{"compound": "monoclinic Ba2 Te4 Zr1", "space_group": "P21/m", "method": "r2SCAN+rVV10", "pressure coefficient of the band gap dE_g/dP [meV/GPa]": -119, "calculated ∂Eg/∂(ln V) [eV]": 2.85, "calculated direct-gap volume deformation potential aV [eV]": 2.85, "bulk modulus [GPa]": 24.0}
{"compound": "triclinic C12H13NO4", "space_group": "P-1", "method": "r2SCAN+rVV10", "pressure coefficient of the band gap dE_g/dP [meV/GPa]": -75.2, "calculated ∂Eg/∂(ln V) [eV]": 0.77, "calculated direct-gap volume deformation potential aV [eV]": 0.53, "bulk modulus [GPa]": 10.3}
{"compound": "cubic Ba2 O6 Sb1 Tb1", "space_group": "Fm-3m", "method": "r²SCAN", "remark": "4f levels left out", "pressure coefficient of the band gap dE_g/dP [meV/GPa]": 80.7, "calculated ∂Eg/∂(ln V) [eV]": -11.7, "calculated direct-gap volume deformation potential aV [eV]": -11.7, "bulk modulus [GPa]": 145}
{"compound": "tetragonal Ba4 O12 Ti3 Zr1", "space_group": "I4mm", "method": "r²SCAN", "pressure coefficient of the band gap dE_g/dP [meV/GPa]": 11.7, "calculated ∂Eg/∂(ln V) [eV]": -1.73, "bulk modulus [GPa]": 147}
{"compound": "tetragonal thulium orthophosphate", "space_group": "I41/amd", "experiment": "bulk modulus 144 GPa (zircon, 300 K, high-pressure XRD)", "method": "r²SCAN", "remark": "4f levels left out", "pressure coefficient of the band gap dE_g/dP [meV/GPa]": 50.3, "calculated ∂Eg/∂(ln V) [eV]": -8.07, "calculated direct-gap volume deformation potential aV [eV]": -8.07, "bulk modulus [GPa]": 160}
{"compound": "Zn2GeSiN4", "space_group": "I-42m", "method": "r²SCAN", "pressure coefficient of the band gap dE_g/dP [meV/GPa]": 35.5, "calculated ∂Eg/∂(ln V) [eV]": -7.31, "calculated direct-gap volume deformation potential aV [eV]": -6.92, "bulk modulus [GPa]": 206}
{"compound": "orthorhombic Co1 O2 Rb3", "space_group": "Pnma", "method": "r²SCAN", "pressure coefficient of the band gap dE_g/dP [meV/GPa]": 89.0, "calculated ∂Eg/∂(ln V) [eV]": -2.26, "calculated direct-gap volume deformation potential aV [eV]": -2.29, "logarithmic volume derivative of the magnetic moment": 0.06, "bulk modulus [GPa]": 25.4}
{"compound": "Ba2HfZrO6", "space_group": "Fm-3m", "method": "r²SCAN", "pressure coefficient of the band gap dE_g/dP [meV/GPa]": 15.3, "calculated ∂Eg/∂(ln V) [eV]": -2.56, "calculated direct-gap volume deformation potential aV [eV]": -2.56, "bulk modulus [GPa]": 167}
{"compound": "monoclinic Cr1 Li4 O6 Pa1", "space_group": "C2", "method": "r2SCAN+U", "pressure coefficient of the band gap dE_g/dP [meV/GPa]": 9.9, "calculated ∂Eg/∂(ln V) [eV]": -0.90, "calculated direct-gap volume deformation potential aV [eV]": -0.59, "logarithmic volume derivative of the magnetic moment": 0.05, "bulk modulus [GPa]": 90.8}
{"compound": "cubic sodium thioantimonate(III)", "space_group": "P213", "method": "r²SCAN", "pressure coefficient of the band gap dE_g/dP [meV/GPa]": -22.6, "calculated ∂Eg/∂(ln V) [eV]": 0.57, "calculated direct-gap volume deformation potential aV [eV]": 0.91, "bulk modulus [GPa]": 25.1}
{"compound": "CoRh2TiO6", "space_group": "R3", "method": "r2SCAN+U", "pressure coefficient of the band gap dE_g/dP [meV/GPa]": 6.1, "calculated ∂Eg/∂(ln V) [eV]": -1.35, "calculated direct-gap volume deformation potential aV [eV]": -1.89, "logarithmic volume derivative of the magnetic moment": -0.01, "bulk modulus [GPa]": 223}
{"compound": "tetragonal Ag2 Ba1 F8", "space_group": "I-4", "method": "r²SCAN", "pressure coefficient of the band gap dE_g/dP [meV/GPa]": -28.5, "calculated ∂Eg/∂(ln V) [eV]": 0.78, "bulk modulus [GPa]": 27.4}
{"compound": "trigonal F6 In1 V1", "space_group": "P-31c", "method": "r2SCAN+U", "pressure coefficient of the band gap dE_g/dP [meV/GPa]": -20.0, "calculated ∂Eg/∂(ln V) [eV]": 0.76, "calculated direct-gap volume deformation potential aV [eV]": 0.39, "logarithmic volume derivative of the magnetic moment": 0.00, "bulk modulus [GPa]": 38.1}
{"compound": "α-cuprous aluminum chloride", "method": "r²SCAN", "pressure coefficient of the band gap dE_g/dP [meV/GPa]": 133, "calculated ∂Eg/∂(ln V) [eV]": -1.79, "calculated direct-gap volume deformation potential aV [eV]": -2.06, "bulk modulus [GPa]": 13.5}
{"compound": "manganocolumbite (manganese(II) niobate)", "method": "r2SCAN+U", "pressure coefficient of the band gap dE_g/dP [meV/GPa]": -42.8, "calculated ∂Eg/∂(ln V) [eV]": 6.24, "calculated direct-gap volume deformation potential aV [eV]": 6.00, "logarithmic volume derivative of the magnetic moment": 0.08, "bulk modulus [GPa]": 146}
{"compound": "orthorhombic Cs2V2O6·H2O", "space_group": "Pbcm", "method": "r²SCAN", "pressure coefficient of the band gap dE_g/dP [meV/GPa]": -18.5, "calculated ∂Eg/∂(ln V) [eV]": 0.42, "calculated direct-gap volume deformation potential aV [eV]": 0.44, "bulk modulus [GPa]": 22.6}
{"compound": "orthorhombic Ag2 Hg1 I2 S1", "space_group": "Cmc21", "method": "r2SCAN+rVV10", "pressure coefficient of the band gap dE_g/dP [meV/GPa]": 47.3, "calculated ∂Eg/∂(ln V) [eV]": -1.40, "calculated direct-gap volume deformation potential aV [eV]": -2.29, "bulk modulus [GPa]": 29.6}
{"compound": "tetragonal Ca1 La1 Mo2 O8", "space_group": "I-4", "method": "r2SCAN+U", "pressure coefficient of the band gap dE_g/dP [meV/GPa]": -8.1, "calculated ∂Eg/∂(ln V) [eV]": 0.78, "calculated direct-gap volume deformation potential aV [eV]": 0.67, "logarithmic volume derivative of the magnetic moment": 0.07, "bulk modulus [GPa]": 95.8}
{"compound": "tetragonal Al2 Se5", "space_group": "I4/m", "method": "r2SCAN+rVV10", "pressure coefficient of the band gap dE_g/dP [meV/GPa]": 18.5, "calculated ∂Eg/∂(ln V) [eV]": -0.52, "calculated direct-gap volume deformation potential aV [eV]": -0.93, "bulk modulus [GPa]": 27.9}
{"compound": "monoclinic C7H4N2O2Se", "space_group": "P21", "method": "r2SCAN+rVV10", "pressure coefficient of the band gap dE_g/dP [meV/GPa]": -212, "calculated ∂Eg/∂(ln V) [eV]": 2.75, "calculated direct-gap volume deformation potential aV [eV]": 2.19, "bulk modulus [GPa]": 13.0}
{"compound": "orthorhombic Ba1 O3 Sn2", "space_group": "Pnn2", "method": "r²SCAN", "pressure coefficient of the band gap dE_g/dP [meV/GPa]": -85.6, "calculated ∂Eg/∂(ln V) [eV]": 3.55, "calculated direct-gap volume deformation potential aV [eV]": 3.86, "bulk modulus [GPa]": 41.4}
{"compound": "orthorhombic C7H7CuINO", "space_group": "P212121", "method": "r2SCAN+rVV10", "pressure coefficient of the band gap dE_g/dP [meV/GPa]": -183, "calculated ∂Eg/∂(ln V) [eV]": 2.24, "calculated direct-gap volume deformation potential aV [eV]": 2.24, "bulk modulus [GPa]": 12.3}
{"compound": "melilite-type Ba2CuGe2O7", "method": "r²SCAN", "pressure coefficient of the band gap dE_g/dP [meV/GPa]": -7.6, "calculated ∂Eg/∂(ln V) [eV]": 0.62, "calculated direct-gap volume deformation potential aV [eV]": 0.60, "logarithmic volume derivative of the magnetic moment": 0.02, "bulk modulus [GPa]": 81.5}
{"compound": "cubic calcium fluorotitanate", "space_group": "Fm-3m", "experiment": "bulk modulus 29 GPa (powder, 295 K, high-pressure X-ray diffraction)", "method": "r²SCAN", "pressure coefficient of the band gap dE_g/dP [meV/GPa]": 37.7, "calculated ∂Eg/∂(ln V) [eV]": -2.40, "calculated direct-gap volume deformation potential aV [eV]": -2.40, "bulk modulus [GPa]": 63.9}
{"compound": "triclinic Mg1 Mn3 O8 Zn2", "space_group": "P1", "method": "r2SCAN+U", "pressure coefficient of the band gap dE_g/dP [meV/GPa]": 4.2, "calculated ∂Eg/∂(ln V) [eV]": -0.59, "logarithmic volume derivative of the magnetic moment": 0.26, "bulk modulus [GPa]": 140}
{"compound": "TlClO4", "space_group": "Pnma", "experiment": "bulk modulus 18 GPa", "method": "r²SCAN", "pressure coefficient of the band gap dE_g/dP [meV/GPa]": 10.5, "calculated ∂Eg/∂(ln V) [eV]": -0.22, "calculated direct-gap volume deformation potential aV [eV]": -1.53, "bulk modulus [GPa]": 20.8}
{"compound": "monoclinic Co1 F6 Ti1", "space_group": "C2/m", "method": "r2SCAN+U", "pressure coefficient of the band gap dE_g/dP [meV/GPa]": -19.5, "calculated ∂Eg/∂(ln V) [eV]": 0.49, "calculated direct-gap volume deformation potential aV [eV]": 0.97, "logarithmic volume derivative of the magnetic moment": -0.01, "bulk modulus [GPa]": 24.9}
{"compound": "monoclinic Ag2 S3 Te1", "space_group": "Cc", "method": "r²SCAN", "pressure coefficient of the band gap dE_g/dP [meV/GPa]": -164, "calculated ∂Eg/∂(ln V) [eV]": 4.27, "calculated direct-gap volume deformation potential aV [eV]": 4.27, "bulk modulus [GPa]": 26.0}
{"compound": "monoclinic C14H15NOS", "space_group": "Pc", "method": "r2SCAN+rVV10", "pressure coefficient of the band gap dE_g/dP [meV/GPa]": -83.6, "calculated ∂Eg/∂(ln V) [eV]": 0.92, "calculated direct-gap volume deformation potential aV [eV]": 1.23, "bulk modulus [GPa]": 11.1}
{"compound": "monoclinic C6H4CaN2O5", "space_group": "P21/c", "method": "r2SCAN+rVV10", "pressure coefficient of the band gap dE_g/dP [meV/GPa]": -108, "calculated ∂Eg/∂(ln V) [eV]": 2.65, "calculated direct-gap volume deformation potential aV [eV]": 2.65, "bulk modulus [GPa]": 24.5}
{"compound": "orthorhombic diruthenium trisilicide", "method": "r²SCAN", "pressure coefficient of the band gap dE_g/dP [meV/GPa]": 1.0, "calculated ∂Eg/∂(ln V) [eV]": -0.22, "calculated direct-gap volume deformation potential aV [eV]": -0.22, "bulk modulus [GPa]": 216}
{"compound": "tetragonal Cd1 Hg1 Se2", "space_group": "I-42d", "method": "r2SCAN+rVV10", "pressure coefficient of the band gap dE_g/dP [meV/GPa]": 32.1, "calculated ∂Eg/∂(ln V) [eV]": -1.72, "calculated direct-gap volume deformation potential aV [eV]": -1.72, "bulk modulus [GPa]": 53.8}